Measurements on unstrained MgTe (F-43m) find a band gap of 3.5 eV (quoted in the Experimental column of Table 1). mBEEF predicts that rock-salt MgTe ([001] axis strained uniaxially by +0.5%) has a calculated min. direct gap of 2.760 eV.